Computed values

HSE06 predicts that the (101) surface of ordered Sr<sub>0.5</sub>Ca<sub>0.5</sub> in P4/mmm (slab thickness = 13.4 Å) has a work function of 2.7 eV.
PBEsol predicts that a sheet of 3R-NbS2 in R3m (1 layer) has a work function of 6.2 eV.
RPBE predicts that the (001) surface of insizwaite (Bi<sub>2</sub>Pt) (slab thickness = 13.4 Å) has a work function of 3.7 eV.
rVV10 predicts that the (110) surface of rock-salt HfN (slab thickness = 11.3 Å) has a work function of 4.1 eV. Measurements on HfN (Fm-3m) find a work function of 3.7 eV.
PBE gives the (100) surface of γ-TiCu in P4/nmm (9.2 Å film) a work function of 3.6 eV.
PBE gives the (110) surface of Fe2Co3Al in P4/mmm (4.0 Å film) a work function of 4.7 eV.
PBE+D3(BJ) gives a two-dimensional crystal of TaTe<sub>4</sub>V in P2/m (1-layer-thick film) a work function of 4.5 eV.
rev-vdW-DF2 predicts that a two-dimensional crystal of GaIn<sub>2</sub>S<sub>3</sub>Se in P3m1 (1-layer-thick film) (remark: doubtful) has a work function of 4.2 eV.
r²SCAN gives the (001) surface of C54 TiSi2 in Fddd (8.5 Å film) a work function of 3.6 eV. In experiments on TiSi2 (Fddd), the work function is 4.53 eV (photoemission in ultrahigh vacuum).
LDA gives the (100) surface of BiSn in I-4m2 (slab thickness = 15.5 Å) a work function of 4.4 eV.
r²SCAN gives a two-dimensional crystal of HfS<sub>2</sub>Se<sub>2</sub>Sn in Pm (1-layer-thick film) (remark: doubtful) a work function of 6.1 eV.
PBE predicts that the (100) surface of NbO<sub>4</sub>Ru in Cmmm (slab thickness = 9.7 Å) has a work function of 4.9 eV.
revPBE gives the (100) surface of Fe<sub>2</sub>O<sub>3</sub>Sr in Cmmm (slab thickness = 3.8 Å) a work function of 2.8 eV.
RPBE predicts that the (110) surface of W (slab thickness = 17.9 Å) has a work function of 4.7 eV. In the lab, it shows a work function of 5.25 eV (bcc, single crystal, (110) face, field emission retarding potential).
PBE predicts that a slab model of the (100) surface of NiSi (t ≈ 10 Å, outermost Si atoms replaced with Al) has a work function of 4.1 eV.
PBE predicts that the (11-20) surface of ordered Hf<sub>0.5</sub>Zr<sub>0.5</sub>N in P-6m2 (slab thickness = 6.3 Å) has a work function of 3.8 eV.
LDA gives the (101) surface of Mo<sub>5</sub>Ti in P4/mmm (slab thickness = 6.0 Å) a work function of 4.2 eV.
WC predicts that the (11-20) surface of BiLuSbSc in R3m (slab thickness = 6.4 Å) has a work function of 3.9 eV.
PBEsol gives the (110) surface of CuSn<sub>4</sub> in Ccce (slab thickness = 8.3 Å) a work function of 4.1 eV.
optB88-vdW gives the (110) surface of rock-salt CTa in Fm-3m (slab thickness = 7.9 Å) a work function of 4.4 eV. Experimentally, CTa (Fm-3m) has a work function of 3.7 eV (in vacuum, approximate).
PBE gives the (100) surface of Al<sub>3</sub>Sn in I4/mmm (slab thickness = 6.4 Å) a work function of 4.0 eV.
LDA gives the (11-20) surface of NRe<sub>3</sub> in P-6m2 (slab thickness = 5.6 Å) a work function of 4.9 eV.
PBEsol predicts that the (11-20) surface of C<sub>3</sub>TaW<sub>2</sub> in P-6m2 (slab thickness = 4.4 Å) has a work function of 4.4 eV.
PBEsol predicts that the (101) surface of tetragonal BFe<sub>2</sub> (slab thickness = 4.8 Å) has a work function of 4.4 eV. Measurements on BFe2 (I4/mcm) find a work function of 3.3 eV.
LDA predicts that the (110) surface of GeRu in Pm-3m (slab thickness = 4.2 Å) (remark: doubtful) has a work function of 5.0 eV.
PBE+D3(BJ) gives the (110) surface of orthorhombic GeSr<sub>2</sub> (slab thickness = 6.6 Å) a work function of 1.2 eV.
r²SCAN gives the (010) surface of Se<sub>4</sub>VZr in Pc (slab thickness = 12.6 Å) a work function of 5.5 eV.
r²SCAN predicts that the (110) surface of half-Heusler NiMnSb in F-43m (6.2 Å film) has a work function of 4.5 eV.
optB88-vdW gives a sheet of TaMoS4 in Cm (2 layers) a work function of 6.2 eV.
LDA predicts that the (10-10) surface of Ti2NbN3 in P-3m1 (5.2 Å film) has a work function of 4.0 eV.
r²SCAN predicts that the (001) surface of Ag in Fm-3m (4.0 Å film) has a work function of 4.4 eV. In the lab, it shows a work function of 4.64 eV (fcc, single crystal, (001) face).
PBEsol gives the (001) surface of MgAg2 in Cmcm (7.1 Å film) (remark: doubtful: the k-mesh, or the interpolation on it, may be too coarse) a work function of 4.3 eV.